At the r²SCAN level, O3-NaTiO2 (space group R-3m) shows a volume of 10.6 Å³ per atom. As measured, AgO (C2/c) has a volume of 13.33 Å³/atom (diffraction). According to GGA-PBEsol, AgO (space group P42/mmc) has a volume of 14.3 Å³ per atom.